DFT results

compound & space group & observed & theory & remark & volume [Å³/atom] \\
\hline
C10H24N2NiO6 & C2 & volume 8.98 Å³/atom (293 K, diffraction) & rVV10 & doubtful: two programs disagree under rVV10 & 9 \\